Computed values

Calculations on LaAg3In2 (Cmmm) with AM05 yield a N(E) within ~0.2 eV of E<sub>F</sub> of 0.434 states/eV per atom. With PET-OMAD-S (machine-learned potential), we obtain for tetragonal IrCuMg<sub>4</sub> (#123) a lowest q = 0 optical phonon frequency ν<sub>opt</sub> (minus sign if imaginary) of 108.5 cm-1. Calculations on hexagonal Ti<sub>2</sub>SeO (#189) with vdW-DF-cx (remark: doubtful: it includes the strain energy of another functional's geometry) yield a ΔE<sub>f</sub> of -1.51 eV atom⁻¹. Calculations on orthorhombic Al<sub>3</sub>GaN<sub>4</sub> (#38) with PBEsol yield a calculated band-gap energy of 3.13 eV. When Al3GaN4 (alloy, P63mc) is measured, the band gap is 5.2 eV (film, doped, 295 K, photoluminescence).